MgAgSb (magnesium silver antimonide) (I-4m2, no. 119), neutral H interstitial (H<sub>i</sub>), +1.2% biaxial strain in the (001) plane, 24-atom supercell / DFT (PBEsol) / near-Fermi-level density of states (DOS, window half-width ≈ 0.4 eV): 0.182 states/eV per atom
ordered GaAs<sub>0.8</sub>Sb<sub>0.2</sub> (Imm2, no. 44), (100) facet, 6.1 Å thick / DFT (PBE) / E<sub>vac</sub> − E<sub>VBM</sub>: 4.76 eV
HfTi<sub>5</sub>N<sub>6</sub> (C2/m, no. 12), (100) facet, 13.5 Å thick / DFT-LDA / mean nearest-neighbor separation: 2.049 Å / film thickness (nucleus to nucleus): 12.02 Å / minimum interatomic distance: 1.973 Å
FeCoPt2 (Pmmm) / EAM (force field) / Hill-averaged shear modulus G<sub>H</sub>: 61.52 GPa / E<sub>VRH</sub>: 169.1 GPa / ν<sub>VRH</sub>: 0.374 / longitudinal wave speed c<sub>L</sub> in a polycrystal: 4.333 km/s / transverse acoustic velocity v<sub>T</sub> in polycrystalline form: 1.942 km/s / θ<sub>D</sub> from the mean sound velocity: 278.4 K
L10 NiPt / DFT (PBEsol) / near-Fermi-level density of states (DOS, window half-width ≈ 0.2 eV): 1.500 states/eV per atom / Fermi-surface average of v<sub>F</sub>: 3.270 10⁵ m/s / spin polarisation near the Fermi level: -50.40 % / maximum spin magnetic moment on a single atom: 0.751 Bohr magnetons [experimental value: Ni0.5Pt0.5 (alloy, Fm-3m): ordered moment = 0.28 μB (for Ni, magnetic diffuse neutron scattering)]
Li<sub>2</sub>PdIn (F-43m, no. 216), neutral Li vacancy (V<sub>Li</sub>) (next to 4 In and 4 Li), 32-atom simulation cell, with respect to the elemental phases / DFT (PBE) / formation energy E<sub>f</sub>: 0.73 eV
K2MgZnF6 (Fm-3m) / DFT (PBE) / bulk modulus B: 69 GPa
ZnSnN<sub>2</sub> (zinc tin nitride) (R3m, no. 160), (11-20) facet, 6.8 Å thick / DFT (PBEsol) / theoretical lowest direct bandgap: 0.338 eV
CuIn<sub>5</sub>Se<sub>8</sub> (I-4m2, no. 119), Co substitutional on In (Co<sub>In</sub>) (6-fold site), 1-in-10 replacement / DFT (PBEsol) / near-Fermi-level density of states (DOS, window half-width ≈ 0.4 eV): 0.248 states/eV per atom
orthorhombic Ba2SiO4 (Pnma) / DFT (PBEsol) / length of lattice vector a: 7.488 Å / unit-cell edge length b: 5.768 Å / unit cell dimension c: 10.22 Å [experimental value: a = 7.513, b = 5.772, c = 10.225 Å (diffraction, on the paper's own axes)]
ordered Mg<sub>0.5</sub>Zn<sub>0.5</sub>Se (P6<sub>3</sub>mc, no. 186), (10-10) facet, 3.6 Å thick / GLLB-SC / theoretical energy band gap: 4.36 eV
TaN (tantalum mononitride), slab cut parallel to the (11-20) plane, approximately 7 Å thick / HSEsol / theoretical energy band gap: 0.00 eV
ordered In<sub>0.5</sub>Ga<sub>0.5</sub>P<sub>0.5</sub>Sb<sub>0.5</sub> (Pmm2, no. 25), neutral Ga vacancy (V<sub>Ga</sub>), supercell of 32 atoms / DFT (PBEsol) / mean radial displacement of the defect's first coordination shell (positive outward): -0.304 Å / maximum atomic displacement in the host lattice: 0.566 Å
NbN (niobium mononitride) (I4<sub>1</sub>md, no. 109), (110) facet, 6.2 Å thick / TPSS / theoretical energy band gap: 0.19 eV [experimental value: bulk NbN (Fm-3m): band gap = 0 eV (a metal, no gap)]
CuO (copper(II) oxide) (P4<sub>2</sub>/mmc, no. 131), (101) facet, 12.6 Å thick / r2SCAN meta-GGA (remark: doubtful: it includes the strain energy of another functional's geometry) / surface energy γ: 0.81 J/m²
wurtzite CdTe (P63mc), (10-10) surface, 16.2 Å film / HSE06@PBE / EA: 4.01 eV [experimental value: CdTe (zinc blende, F-43m): electron affinity = 4.28 eV (300 K)]
Cr<sub>2</sub>F<sub>3</sub>Cl<sub>3</sub> (R3, no. 146) / rev-vdW-DF2 / volume per atom: 17.4 A^3/atom
CoPt2Ni (Pmmm), (110) surface, 4.3 Å film / BLYP (remark: doubtful: it includes the strain energy of another functional's geometry) / surface energy γ: 1.28 J/m²
ordered ZnS<sub>0.6</sub>Se<sub>0.4</sub> (Cm, no. 8), Cl substitutional on S (Cl<sub>S</sub>) (site 2 of 3), 1-in-9 replacement / DFT (PBEsol) (remark: doubtful) / energy of substitution: 1.51 eV
HfPtSi (Pnma, no. 62), (010) facet, 5.8 Å thick / DFT (PBEsol) / workfunction: 4.60 eV
TiNbC<sub>2</sub> (R-3m, no. 166), neutral C vacancy (V<sub>C</sub>), supercell of 28 atoms / DFT (PBEsol) / near-Fermi-level density of states (DOS, window half-width ≈ 0.4 eV): 0.285 states/eV per atom
NaLiSiH6 (F-43m), (110) surface, 7.5 Å film / r2SCAN meta-GGA / theoretical energy band gap: 2.26 eV
alpha-gallia (R-3c, no. 167), (0001) facet, 9.0 Å thick / HSE06@PBE / EA: 3.64 eV [experimental value: Ga2O3 (β): electron affinity = 4 eV (bulk)]
CsCl-type MgAu, (110) facet, 4.7 Å thick / DFT (PBE) / surface energy γ: 0.81 J/m²
PbSnSe2 (P4/nmm), (100) surface, 4.3 Å film / DFT (PBE) / surface energy γ: 0.14 J/m²
D022 Mn3Ga (I4/mmm), neutral Mn vacancy (site 1 of 2), 32-atom cell / DFT (PBEsol) / mean radial displacement of the defect's first coordination shell (positive outward): -0.019 Å / maximum atomic displacement in the host lattice: 0.099 Å
ordered PbGeTe<sub>0.5</sub>Se<sub>1.5</sub> (Cm, no. 8) / DFT (PBE) / volume per atom: 29.6 A^3/atom
rhombohedral germanium monoselenide / DFT (PBEsol) (remark: doubtful: it includes the strain energy of another functional's geometry) / formation energy: -0.24 eV atom⁻¹ [experimental value: GeSe (Pnma): formation enthalpy = -50.3 kJ/mol (298.15 K, fluorine combustion calorimetry)]
ordered Zn<sub>0.5</sub>Cd<sub>0.5</sub>In<sub>2</sub>O<sub>4</sub> (F-43m, no. 216) / DFT (PBEsol) / calculated density: 6.792 g/cc / mean nearest-neighbor separation: 2.128 Å / length of lattice vector a: 9.078 Å / mean bond length at the Cd site for 4-fold coordination: 2.165 Å / mean bond length at the Zn site for 4-fold coordination: 2.063 Å
ZrSi2 (Cmcm), (001) surface, 5.5 Å film / DFT (PBE) / mean nearest-neighbor separation: 2.542 Å / film thickness (nucleus to nucleus): 3.856 Å / minimum interatomic distance: 2.372 Å
SrCa<sub>2</sub>Ga<sub>3</sub>Ge<sub>3</sub>H<sub>3</sub> (R3, no. 146) / DFT (PBEsol) / calculated density: 4.727 g/cc / length of lattice vector a: 7.158 Å / unit cell dimension c: 14.20 Å / mean bond length at the Ca site for 3-fold coordination: 2.369 Å / mean bond length at the Sr site for 3-fold coordination: 2.489 Å
zincblende Si<sub>0.5</sub>Ge<sub>0.5</sub> (F-43m, no. 216), Mn substitutional on Si (Mn<sub>Si</sub>), 1-in-27 replacement / DFT (PBE) (remark: doubtful) / energy of substitution: 1.45 eV